Cd$_5$S$_2$Se$_3$ (#119) by PBEsol → computed band gap 0.63 eV
YGa$_3$ intermetallic (#166), (10$\bar{1}$1)-oriented surface, d$_{slab}$ = 10.4 Å by r2SCAN → computed band gap 0.00 eV
barium silicide BaSi (#62), (010)-oriented surface, d$_{slab}$ = 10.2 Å by r2SCAN → computed band gap 0.00 eV
Hf3RhCo2Al3 (P-62m), (10-10) surface, 11.9 Å film by HSE12s → computed band gap 0.00 eV
Cu2HfSe2Te (C2/m) by HSE06 → computed band gap 0.95 eV
Sc$_2$Pd$_2$Ag intermetallic (#127), (100)-oriented surface, d$_{slab}$ = 3.7 Å by HISS → computed band gap 0.00 eV
tantalum boride Ta$_3$B$_4$ (#71) by r2SCAN → computed band gap 0.00 eV
Cr3N2 (R-3c), (0001) surface, 7.1 Å film by HSE06 → computed band gap 0.00 eV
MgLa2 (P4/mmm) by HSEsol → computed band gap 0.00 eV
hafnium zirconium oxide HfZrO$_3$ (#12) by PBEsol → computed band gap 0.00 eV
Ti4Ru2Fe4Ir2Zn3Ga (Fmm2) by PBEsol → computed band gap 0.00 eV
magnesium tin nitride MgSnN$_2$ (#122), (110)-oriented surface, d$_{slab}$ = 8.5 Å by PBEsol → computed band gap 0.71 eV; vs expt.: bulk MgSnN2 (alloy, Fm-3m): band gap = 2.3 eV